| crystal | symmetry | system | method | remark | calculated band gap [eV] | measured |
|---|---|---|---|---|---|---|
| LaSO | Cmce | +1.2% shear, axes [100] and [001] | DFT (PBEsol) | - | 1.4 | unstrained LaSO (Cmce): band gap = 2.56 eV (powder, diffuse reflectance) |
| Ni4Au3 | I4/mmm | spins ferromagnetic | r2SCAN+rVV10 | - | 0.0 | - |
| Li6AsSb | P-6m2 | - | HSE06 hybrid DFT | - | 0.9 | - |
| CO2 | Pnma | 2 GPa | TPSSh | - | 8.1 | - |
| Pb2ZrSnO6 | Pm | - | PBE0@PBE | - | 4.5 | - |
| MnPt6Zn | P4/mmm | - | LDA+SOC | - | 0.0 | - |
| L12 Pt3In | Pm-3m | +0.8% uniaxial strain along [110] | DFT (PBEsol) | - | 0.0 | unstrained Pt3In (Cu3Au type, Pm-3m): band gap = 0 eV (a metal, no gap) |
| ZrNbGa | I4/mmm | uniaxial [110] strain of +1% | r2SCAN meta-GGA | - | 0.0 | - |
| Sc6S2OSe6 | Imm2 | -3.6% isotropic strain within the (001) plane | DFT (PBEsol) | - | 2.1 | - |
| AlBN2 | Pmm2 | 4 GPa | r2SCAN+rVV10 | - | 3.2 | - |
| C4H2N2O4 | P21/c | - | r2SCAN+D3(BJ) | - | 2.5 | - |
| Bi3RuFe2O9 | C2/m | - | r2SCAN meta-GGA | - | 0.0 | - |
| Ti2Mo5Co | Pmmm | +2% uniaxial strain along [100] | r2SCAN meta-GGA | - | 0.0 | - |
| Hf2N2Se | P6_3/mmc | - | HSE06 hybrid DFT | - | 1.4 | - |
| Ca2ZrSnO6 | Pmm2 | - | GW (G₀W₀@PBEsol) | - | 4.8 | - |
| PbZnSSe | R3m | at 1 GPa | HSE06 hybrid DFT | - | 0.9 | - |
| Li14MnCuO9 | P3 | - | r2SCAN meta-GGA | doubtful: the run may have ended in a false, metastable or unconverged electronic or spin state | 0.0 | - |
| A15 Nb3Sn | Pm-3n | +2% biaxial strain in the (001) plane | LAK | - | 0.0 | unstrained Nb3Sn (A15, Pm-3n): band gap = 0 eV (a metal, no gap) |
| α-PbO2 | - | uniaxial [100] strain of -2.4% | mBJ | doubtful: so small a gap may close between the k-points | 0.0 | unstrained PbO2 (β, P42/mnm): optical gap = 1.7 eV |
| Ir5CuAl4 | P4/mmm | -0.5% isotropic strain within the (001) plane | HSE06 hybrid DFT | - | 0.0 | - |
| Cs2Rh2NiS4 | Cmme | - | r2SCAN0 | - | 1.2 | - |
| Pt4NiAl2Ru3 | Amm2 | on the lattice of Pt4NiAl2Co3 | HSE06 hybrid DFT | - | 0.0 | - |
| Sn4ZnSeTe4 | R3m | - | DFT-LDA | - | 0.0 | - |
| B4N2PSb | Cm | - | TM | - | 0.0 | - |